rVV10 gives scheelite-type WBaO$_{4}$ a cell length a of 5.667 Å and a length of lattice vector c of 12.723 Å. In the lab, it shows a = 5.614, c = 12.715 Å (scheelite, 303 K, X-ray powder diffraction).

RPBE predicts that demicheleite-(Br) (BiSBr) (space group Pnma) (remark: it relaxed far from the starting structure) has a cell length a of 9.649 Å, a length of lattice vector b of 4.199 Å and a length of lattice vector c of 12.629 Å. Experimentally, it has a = 8.155, b = 4.064, c = 9.86 Å (powder X-ray diffraction, on the paper's own axes).

r2SCAN0 predicts that C14 Laves phase NbFe2 (space group P63/mmc) has a cell length a of 4.971 Å and a length of lattice vector c of 8.138 Å. In experiments on NbFe2 (P63/mmc), a = 4.837, c = 7.885 Å (MgZn2 type, X-ray diffraction).

HSE06+D3 gives CuSCN (space group Pbca) a cell length a of 6.585 Å, a length of lattice vector b of 10.958 Å and a length of lattice vector c of 7.139 Å. Measurements on it find a = 6.662, b = 10.994, c = 7.224 Å (diffraction, on the paper's own axes).

r2SCAN gives B2 NiAl (space group Pm-3m) a cell length a of 2.863 Å. In the lab, NiAl (Pm-3m) shows a = 2.881 Å (B2).

HSE06 gives orthorhombic Cs$_{4}$GeP$_{4}$Se$_{12}$ (space group Pca2$_{1}$) (remark: it relaxed far from the starting structure) a cell length a of 15.272 Å, a length of lattice vector b of 7.841 Å and a length of lattice vector c of 25.235 Å. Experimentally, it has a = 14.327, b = 7.62, c = 24.63 Å (293 K, diffraction, on the paper's own axes).

revPBE gives hexagonal LaBr$_{3}$ a cell length a of 8.479 Å and a length of lattice vector c of 4.429 Å. As measured, it has a = 7.971, c = 4.522 Å.

BLYP predicts that ThOTe (space group P4/nmm) (remark: it relaxed far from the starting structure) has a cell length a of 4.087 Å and a length of lattice vector c of 15.095 Å. Measurements on it find a = 4.118, c = 7.549 Å (PbFCl type).